Simulation summary

hexagonal Nb2CSi (space group P63/mmc)
functional: GGA-PBEsol
bulk modulus: 221 GPa

monoclinic barium calcium tungsten oxide (Ba2CaWO6) (space group C2/m), -2% uniaxial strain along [001]
functional: GGA-PBEsol
volume per atom: 14.4 Å³ per atom
experimental value: unstrained Ba2CaWO6 (I4/m): volume = 14.76 Å³/atom (diffraction)

InScMo2O8 (space group P-3m1)
functional: PET-MAD-S 1.6 (machine-learned potential)
bulk modulus: 35 GPa

trigonal MgKAsCl6 (space group P312)
functional: B3PW91
calculated direct band gap: 4.917 eV

BiSbSTeSe (space group Cm), +2% biaxial strain in the (100) plane
functional: vdW-DF
volume per atom: 33.9 Å³ per atom

monoclinic Al2CuS3Br (space group Cm)
functional: PET-MAD-S 1.6 (machine-learned potential)
G_Hill: 25.33 GPa
isotropic Young's modulus in the Voigt–Reuss–Hill (VRH) scheme: 64.37 GPa
ω_max(Γ) of the simulation cell: 454.8 1/cm
VRH Poisson's ratio: 0.271
longitudinal wave velocity of the polycrystalline aggregate: 4.976 km/s
polycrystalline transverse sound velocity: 2.790 km/s

PbBiVO5 (space group P-1), -1.5% uniaxial strain along [001]
functional: HSE
calculated direct band gap: 4.008 eV

rhombohedral SnSrNa2Cl6 (space group R3)
functional: PET-OMAD-S (machine-learned potential)
C44: 9.76 GPa
VRH Poisson's ratio: 0.347
longitudinal wave velocity of the polycrystalline aggregate: 3.407 km/s
polycrystalline transverse sound velocity: 1.649 km/s
Debye temperature from elastic constants: 182.1 K

tetragonal ordered ZnS0.2Te0.8 (space group I-4m2)
functional: SCAN
remark: doubtful: it includes the strain energy of another functional's geometry
enthalpy of formation: -0.54 eV atom⁻¹

zinc-blende ZnS (space group F-43m), -2% biaxial strain in the (110) plane
functional: Stillinger-Weber (force field)
volume per atom: 19.4 Å³ per atom
experimental value: unstrained ZnS (F-43m): volume = 19.09 Å³/atom (diffraction)

orthorhombic ordered Mg1.5Zn0.5Au (space group Cmmm)
functional: HSE
remark: doubtful: it includes the strain energy of another functional's geometry
enthalpy of formation: -0.43 eV atom⁻¹

rhombohedral PtFrF6 (space group R-3m)
functional: HSE
remark: doubtful: the cell isn't fully relaxed
electronic DOS in a window of about ±0.4 eV centered on the Fermi energy: 0.449 states/eV per atom

NiCuTe (space group F-43m), -3% biaxial strain in the (001) plane
functional: HISS+SOC
electronic DOS in a window of about ±0.2 eV centered on the Fermi energy: 0.351 states/eV per atom
⟨v_F⟩: 8.107 10⁵ m/s
strain energy per atom: 7.051 meV per atom
mean in-plane stress σ_∥ (positive = tensile): -2.380 GPa

tetragonal barium diselenide (BaSe2) (space group I4/mcm)
functional: r²SCAN
crystal density: 5.148 g/cm³
mean nearest-neighbour (NN) spacing: 2.731 Å
cell parameter a: 6.675 Å
lattice parameter c: 8.550 Å
average Ba-site bond length (8 nearest neighbors): 3.389 Å
experimental value: BaSe2 (ThC2 type, C2/c): density = 4.94 g/cm³ (X-ray diffraction)

rhombohedral OsFrF6 (space group R-3)
functional: HISS
remark: doubtful
electron band mass: 6.39 m₀

trigonal CdLiRbS2 (space group P3m1)
functional: DFT-LDA
electron band mass: 0.20 m₀

tetragonal Li4OBr2 (space group I4/mmm), +1.5% uniaxial strain along [110]
functional: GGA-PBEsol
volume per atom: 14.8 Å³ per atom

orthorhombic CrZr7 (space group Cmmm), on the lattice of Ta7Cr
functional: HSE
electronic DOS in a window of about ±0.2 eV centered on the Fermi energy: 0.861 states/eV per atom

CsFeF6 (space group R-3m)
functional: r²SCAN
calculated band gap: 2.31 eV

tetragonal AlInCu2Se4 (space group I-42m)
functional: PBE0
calculated band gap: 1.86 eV

monoclinic ordered Cs0.2K0.8H (space group C2/m), -0.5% biaxial strain in the (001) plane
functional: sX-LDA
calculated direct band gap: 3.282 eV

monoclinic BiBa2SbO6, +2% uniaxial strain along [100]
functional: r²SCAN
remark: without LO-TO splitting
highest Γ-point phonon frequency: 678 1/cm

tetragonal Fe2CrCSn (space group P4/mmm), -1.5% uniaxial strain along [001]
functional: HSE
remark: doubtful
strain energy per atom: 1.570 meV per atom
uniaxial stress (tension positive): -2.555 GPa

cubic Pt3W (space group Pm-3m)
functional: N12
remark: without LO-TO splitting
highest Γ-point phonon frequency: 157 1/cm